Compound & Space group & System & Method & Remark & Result & experimental value \\
\hline
Ni3In & Pm-3m & Sn substituting for In, 1 in 8 & r2SCAN & doubtful & substitutional energy -0.36 eV & - \\
Hf2VN3 & P-3m1 & neutral V vacancy, 24-atom cell & PBEsol & - & density of states N(E) averaged over approximately E$_{F}$ ± 0.4 eV 0.418 states/eV per atom; spin polarisation in the vicinity of the Fermi level 6.89 %; total spin magnetic moment of the cell 0.929 μ_B; highest spin magnetic moment among all atomic sites 0.276 μ_B & - \\
monoclinic ZrSnS$_{2}$Se$_{2}$ & Cm & nanosheet, 1L & r2SCAN+D3(BJ) & doubtful & ionization potential 6.41 eV & - \\
Nb2Cr3Si & P63/mmc & Al substituting for Si, 1 in 6 & HSE06 & - & density of states N(E) averaged over approximately E$_{F}$ ± 0.4 eV 0.345 states/eV per atom & - \\
orthorhombic RuB$_{2}$ & - & - & r2SCAN & - & average volume per atom 9.0 Å^3/atom & volume 8.97 Å³/atom (diffraction) \\
hexagonal InGaO3 & P63/mmc & S substituting for O (4-fold site), 1 in 18 & r2SCAN & - & lattice parameter along the a axis 3.340 Å; lattice constant c 12.40 Å; avg. dopant–NN distance (4 neighbors) 2.385 Å; change in cell volume per atom 4.132 % & - \\
monoclinic Ru$_{2}$Ag$_{3}$Cu$_{3}$ & C2/m & - & r2SCAN & - & density of states N(E) averaged over approximately E$_{F}$ ± 0.4 eV 0.730 states/eV per atom & - \\
monoclinic ZrWMoS$_{6}$ & Cm & nanosheet, 2 ML & HSE06+D3 & - & EA 5.73 eV & - \\
Ag2HgGeTe4 & I-4 & Pt substituting for Ag (site 1 of 2), 1 in 8 & HSE06 & - & computed gap between the highest occupied and lowest unoccupied levels 0.000 eV & - \\
LiCrSe2 & P-3m1 & (11-20) surface, 10.9 Å film & HISS & - & EA 4.83 eV & - \\
monoclinic In$_{4}$Ga$_{2}$PAs$_{5}$ & C2 & titanium at the indium position (next to 3 As and 1 P), 1 out of 12 & LDA & doubtful: the moment doesn't fit the electron count, so bands are partly filled on this k-mesh & total spin magnetic moment of the cell 0.833 μ_B; highest spin magnetic moment among all atomic sites 0.632 μ_B & - \\
cubic NaBa$_{4}$B$_{3}$N$_{6}$ & Im$\bar{3}$m & neutral sodium-on-barium antisite defect, pure-element reservoirs, 28-atom supercell & r2SCAN+D3(BJ)-ATM & - & E$_{f}$ 3.40 eV & - \\
(010) orthorhombic Ti$_{5}$TaCo$_{6}$ surface & Cmmm & slab thickness = 18.8 Å & PBEsol & - & net spin moment 0.26 μB per atom & - \\
Sc$_{2}$SiS & - & (11$\bar{2}$0) slab, thickness ≈ 7 Å, indexed as {110} in the underlying cubic cell & r2SCAN & - & density of states N(E) averaged over approximately E$_{F}$ ± 0.2 eV 0.388 states/eV per atom & - \\
(100) orthorhombic LiCaBi surface & Pnma & slab thickness = 15.4 Å & PBEsol & - & EA 2.96 eV & - \\
Sr4S3 & R-3m & - & MS0 & - & density of states N(E) averaged over approximately E$_{F}$ ± 0.2 eV 0.149 states/eV per atom & - \\
Mg12In3Bi & P4/mmm & neutral C interstitial, 32-atom cell, from the pure elements & HSE06 & doubtful: it includes the strain energy of another functional's geometry & E$_{f}$ 0.58 eV & - \\
orthorhombic HfNi$_{2}$Ru$_{4}$Zn & Amm2 & - & r2SCAN & - & average volume per atom 13.7 Å^3/atom & - \\
D022 NbAl$_{3}$ & - & bismuth at the aluminum position (site 1 of 2), 1 out of 27 & PBEsol & - & density of states N(E) averaged over approximately E$_{F}$ ± 0.4 eV 0.257 states/eV per atom & - \\
tetragonal HfZr$_{4}$Zn & P4/mmm & - & PET-OMat-S (machine-learned potential) & - & average volume per atom 21.7 Å^3/atom & - \\
hexagonal Hf$_{2}$Zr$_{2}$Al$_{3}$ & P6/mmm & titanium at the zirconium position, 1 out of 12 & HSE06 & doubtful: it includes the strain energy of another functional's geometry & substitutional energy 0.62 eV & - \\
orthorhombic MnZn$_{2}$N$_{3}$ & Cmc2$_{1}$ & - & HISS & not the ground state & net spin moment 0.33 μB per atom & - \\
rhombohedral Na$_{2}$LiIrCl$_{6}$ & R3 & neutral chlorine monovacancy (site 1 of 2), 40 atoms per supercell & r2SCAN & - & total spin magnetic moment of the cell 1 μ_B; highest spin magnetic moment among all atomic sites 0.592 μ_B & - \\
tetragonal RhCoAl$_{2}$ & P4/mmm & - & PBEsol & - & computed E$_{g}$ 0.00 eV & - \\
monoclinic Zr$_{5}$Cu$_{2}$Al & C2/m & gallium at the aluminum position, 1 out of 4 & HSE06 & - & density of states N(E) averaged over approximately E$_{F}$ ± 0.4 eV 0.645 states/eV per atom & - \\
cubic Y2O3 & Ia-3 & Au substituting for Y (site 1 of 2), 1 in 16 & HSE06 & doubtful: it includes the strain energy of another functional's geometry & substitutional energy 11.19 eV & - \\
(11$\bar{2}$0) hexagonal Mn$_{4}$AlSnC$_{2}$ surface & P$\bar{6}$m2 & slab thickness = 5.9 Å & PBEsol & not the ground state & γ$_{surf}$ 1.97 J/m² & - \\
(10$\bar{1}$0) wurtzite CdSe surface & - & slab thickness = 3.7 Å & r2SCAN & - & average nearest-neighbor distance 2.583 Å; height difference between the highest and lowest nuclei in the film 1.875 Å; min. internuclear distance 2.583 Å & - \\
triclinic SrBiBS$_{4}$ & P$\bar{1}$ & neutral hydrogen in an interstitial position, pure-element reservoirs, 28-atom supercell & PBEsol & - & E$_{f}$ 0.95 eV & - \\
monoclinic Sr$_{3}$MgIn & C2/c & - & PBEsol & - & lattice parameter along the a axis 5.777 Å; unit-cell parameter b 22.07 Å; lattice constant c 5.771 Å & - \\
MgCdZnTe$_{3}$ & - & (010) slab, approximately 9 Å thick, indexed in the ordered unit cell, with S on the outermost Te sites & vdW-DF-C09 & - & ionization potential 5.47 eV & - \\
PdNiSn & P21/m & - & PET-OMat-S (machine-learned potential) & - & Hill-averaged shear modulus G$_{H}$ 40.16 GPa; Hill-averaged Young's modulus 108.9 GPa; Poisson's ratio (Voigt–Reuss–Hill average) 0.356; longitudinal wave speed c$_{L}$ in a polycrystal 4.276 km s⁻¹; speed of sound (shear waves, polycrystal) 2.022 km s⁻¹; elastic-constant Debye temperature T$_{D}$ 268.9 K & - \\